1. PtPd3Bi8 in R-3: PBEsol V/N 25.2 Å³ per atom
2. orthorhombic WVC2 in Imm2, #44: PBEsol V/N 9.7 Å³ per atom
3. monoclinic Bi2LaLi3 in C2/m, #12: PBEsol V/N 23.7 Å³ per atom; vs experiment: Bi2LaLi3 (P-3m1): volume 24.06 Å³/atom (200 K, diffraction)
4. tetragonal GaZn2V in P4/mmm, #123: HSE06 V/N 13.9 Å³ per atom
5. TiO2 in Pnma: Buckingham (force field) (remark: doubtful: it relaxed to a cell whose proportions differ from the given one's by over 8%) V/N 17.2 Å³ per atom; vs experiment: TiO2 (P42/mnm): volume 10.41 Å³/atom (diffraction)
6. orthorhombic NiV in Cmmm, #65: PBEsol V/N 11.6 Å³ per atom
7. orthorhombic metallic silver in Cmcm, #63: PBEsol V/N 16.7 Å³ per atom; vs experiment: Ag (Fm-3m): volume 16.87 Å³/atom (diffraction)
8. orthorhombic In2NiCa in Cmcm, #63: PBEsol V/N 20.7 Å³ per atom